DFT results

RuCoNiAl6 (No. 156) by MACE-MPA-0 (machine-learned potential) -> shear modulus (Hill average) 39.26 GPa, Young's modulus (Hill average) 105.2 GPa, elastic constant C11 166.4 GPa, elastic constant C12 83.30 GPa, elastic constant C13 78.07 GPa, elastic constant C33 170.7 GPa
Pb2HfNbO6 (No. 99) by MACE-MPA-0 (machine-learned potential) -> bulk modulus 110 GPa
sodium iodide (No. 225), under biaxial strain of -0.5% in the (111) plane by DFT-PBEsol -> hole mass (harmonic mean over directions) 0.734 m_e, energy relative to the unstrained cell 0.146 meV/atom, mean in-plane stress, positive in tension -0.136 GPa
Fe3PtNi4 (R-3m), +2.25% biaxial strain in the (0001) plane by DFT-PBEsol -> strain normal to the (0001) plane -1.263 %
Na2HCl (No. 166), under biaxial strain of +3% in the (0001) plane, other dimensions fixed by DFT-PBEsol (remark: without LO-TO splitting) -> highest zone-center phonon 616 cm-1
Sn3SiO8 (C2) by DFT-PBEsol -> hole mass (harmonic mean over directions) 2.279 m_e
AuNiZn2 (No. 225) by DFT-PBEsol -> density 11.89 g/cm³, mean distance to the nearest neighbour 2.597 Å, lattice constant a 5.998 Å, mean distance from the Au site to its 8 nearest neighbours 2.597 Å
ordered Hf0.25Zr0.75O2 (No. 38), +1.5% [100] uniaxial strain, lateral dimensions fixed by PET-OMAD-S (machine-learned potential) -> energy relative to the unstrained cell 2.761 meV/atom, uniaxial stress, positive in tension 5.295 GPa
open-framework elemental silicon (Si24), under biaxial strain of +3% in the (100) plane by GFN1-xTB (tight binding) -> volume 24.8 Å³/atom [experiment: unstrained Si (Fd-3m): volume 20.02 Å³/atom (diffraction)]
ordered NiGe0.25Si0.75 (No. 146) by PET-OMat-S (machine-learned potential) -> elastic constant C44 24.61 GPa
half-Heusler yttrium platinum bismuth, under biaxial strain of -1.5% in the (111) plane by DFT-PBEsol -> volume 24.1 Å³/atom
YSc2AlN4 (No. 139), uniaxially strained by +3% along [100] by DFT-PBEsol (remark: doubtful: the gap is so narrow that the bands may be inverted) -> electron effective mass 0.24 m_e
InGa5N6 (No. 8), uniaxially strained by +2% along [001] by PET-OMAD-S (machine-learned potential) -> energy relative to the unstrained cell 4.305 meV/atom, uniaxial stress, positive in tension 5.732 GPa
Cs2TaNbO6 (P4/mmm) by RPBE -> formation energy -2.33 eV/atom
carbon dioxide (No. 180) by DFT-PBEsol -> lattice constant a 4.258 Å, lattice constant c 4.640 Å, density 3.009 g/cm³, mean distance to the nearest neighbour 1.389 Å, shortest distance from C to another atom 1.389 Å [experiment: CO2 (solid, Pa-3): density 1564 kg/m³ (194.25 K, solid at equilibrium with its vapour)]
TlGaSb2 (No. 123) by DFT-PBEsol -> volume 25.3 Å³/atom
Fe4Pd (No. 166) by EAM (force field) (remark: without LO-TO splitting) -> highest zone-center phonon 288 cm-1
ordered In0.5GaAl0.5O3 (No. 146) by DFT-PBE -> volume 10.4 Å³/atom
Mg2CdZn3Se6 (No. 156), under biaxial strain of -1% in the (11-20) plane by CHGNet 0.3.0+D3(BJ) (machine-learned potential) -> volume 24.5 Å³/atom
HfSn3Se6S2, two-dimensional crystal by HSE06@PBE -> calculated smallest direct gap 0.956 eV
Co3NiCu4 (No. 5), under biaxial strain of +0.5% in the (100) plane by DFT-PBEsol -> density of states within about 0.2 eV of the Fermi level 1.048 states/eV per atom, spin polarisation near the Fermi level -68.36 %, largest spin moment on one atom 1.584 μB, energy relative to the unstrained cell 0.628 meV/atom, mean in-plane stress, positive in tension 1.954 GPa
In5GaS6, two-dimensional crystal, fixed In5GaSe6 cell by HSE06@PBE -> calculated band gap 1.78 eV
CuPt-ordered Ga0.5Al0.5As by WC -> volume 23.0 Å³/atom
ordered GaSe0.5S0.5, two-dimensional crystal, biaxial in-plane strain ε = -1% by DFT-PBEsol -> energy relative to the unstrained cell 2.190 meV/atom, mean in-plane stress, positive in tension -1.061 N/m
FePd2Ni3 (No. 99) by DFT (LDA) -> calculated band gap 0.00 eV
caesium bismuth bromide perovskite, uniaxially strained by +4.5% along [1-100] by PET-MAD-S 1.6 (machine-learned potential) -> volume 40.4 Å³/atom [experiment: unstrained Cs3Bi2Br9 (P-3m1): volume 38.79 Å³/atom (diffraction)]
antifluorite dimagnesium stannide (No. 225) by DFT-PBE -> bulk modulus 40 GPa [experiment: bulk modulus 41 GPa]
ordered Si0.5Ge0.5 (No. 8), under biaxial strain of -2% in the (010) plane by Tersoff (force field) -> energy relative to the unstrained cell 10.44 meV/atom, mean in-plane stress, positive in tension -4.058 GPa
ordered InP0.25As0.5Sb0.25 (No. 156), P3m1 atomic arrangement with 10% mixed pairs by PET-MAD-S 1.6+D3(BJ) (machine-learned potential) -> formation energy -0.29 eV/atom
Li2BiNbO6 (No. 83), at 4 GPa by DFT-r2SCAN -> volume 11.7 Å³/atom
LaScTa2O8 (No. 3) by MACE-MPA-0 (machine-learned potential) -> formation energy -3.36 eV/atom
WReSe2Te2 (No. 156) by SCAN (remark: doubtful: it includes the strain energy of another functional's geometry) -> formation energy -0.05 eV/atom